Simulation summary

With r²SCAN, we obtain for CaZn2N2 (#164) a computed minimum direct band gap of 1.13 eV. As measured, it has a band gap of 1.9 eV (crystalline CaZn2N2, powder, 300 K, optical absorption).
With r²SCAN, we obtain for SnGe2O6 (C2/c) a volume of 13.3 Å³ per atom.
Calculations on the (101) facet of CaPd6Ag (#123) with r2SCAN+rVV10 yield a specific surface energy of 1.61 J/m2.
With r²SCAN, we obtain for TaNbSi2Sb2 (#99) a density of 8.70 g/cm^3, a formation energy with respect to competing phases of 33 meV per atom, an E_coh of 5.19 eV per atom and a DOS at E_F of 0.17 per eV per atom.
Calculations on pyrochlore Lu2Ge2O7 with r²SCAN yield a ΔH_f of -2.84 eV per atom.
Calculations on La3BiO6 (R-3) with r2SCAN+rVV10 yield a shear modulus of elasticity of 40 GPa and a Young's modulus of 108 GPa.
With r²SCAN, we obtain for Ca4Mg49Al6 (#150) a ΔH_f of -0.04 eV per atom.
Calculations on SrTa2Se4 (#57) with r2SCAN+rVV10 yield a shear modulus of elasticity of 40 GPa and a Young's modulus of 101 GPa.
With r²SCAN, we obtain for the (010) facet of CsPd4As2 (#65) (slab: large) an E_ads(H) from r2SCAN of 0.14 eV, a DFT-r2SCAN CO adsorption energy of -0.30 eV and a ΔE(H*) − ΔE(CO*) computed with r2SCAN of 0.44 eV.
With r2SCANh, we obtain for Ag7InP8N16 (#81) a ΔH_f of -0.15 eV per atom.
With RPBE, we obtain for the (010) facet of Sm3Ru2GaGe2 (#63) an E_ads(N) from RPBE of -0.80 eV.
Calculations on Ti2Ru4SnSi (#141) with HSE06 yield a computed minimum direct band gap of 0.77 eV and a computed E_g^SOC of 0.77 eV.
Calculations on Pd3AgSn4 (P63/mmc) with r²SCAN yield a density of 9.00 g/cm^3, a formation energy with respect to competing phases of 42 meV per atom, an E_coh of 3.86 eV per atom and a DOS at E_F of 0.41 per eV per atom.
With r²SCAN, we obtain for SrIr4Ge4 (#123) a volume of 20.1 Å³ per atom.
Calculations on Ba2FeS4 (#11) with r2SCAN+rVV10 yield a total magnetic moment per atom of 0.00 Bohr magnetons per atom.
Calculations on Y2ScIrW2O12 (P21) with r²SCAN yield a density of 7.51 g/cm^3, a formation energy with respect to competing phases of 33 meV per atom and an E_coh of 6.67 eV per atom.